Calculated properties

We ran GFN1-xTB (tight binding) on rhombohedral bismuth selenide (+3% uniaxial strain along [1-100]) and found that its mean atomic volume is 26 A^3/atom. Experimentally, unstrained Bi2Se3 (R-3m) has a volume of 28.38 Å³/atom (diffraction).
When AuFeFBr3 (P1) is calculated with rev-vdW-DF2, the mean atomic volume is 27 A^3/atom.
We ran DFT (r2SCAN) on Ga5InP4Sb2 (P3m1) and found that its mean atomic volume is 24 A^3/atom.
When β-lead(II) oxide (+0.8% uniaxial strain along [001]) is calculated with rev-vdW-DF2, the mean atomic volume is 20 A^3/atom. Experimentally, unstrained PbO (Pbcm) has a volume of 19.08 Å³/atom (diffraction).
When hexagonal WC (P-6m2) (+3% uniaxial strain along [11-20]) is calculated with SOGGA, the mean atomic volume is 10 A^3/atom. Experimentally, unstrained WC (P-6m2) has a volume of 10.38 Å³/atom (300 K, diffraction).
When Ti2V4MoWGe4 (Cm) is calculated with hybrid DFT (HSE06), the mean atomic volume is 15 A^3/atom.
We ran DFT (r2SCAN) on the strontium calcium rhodium sulfide Sr2CaRhS6 (P21/c) and found that its mean atomic volume is 23 A^3/atom.
We ran PET-OMAD-S (machine-learned potential) on Mg2Zn4Se5Te (Cm) (+1% biaxial strain in the (100) plane) and found that its mean atomic volume is 25 A^3/atom.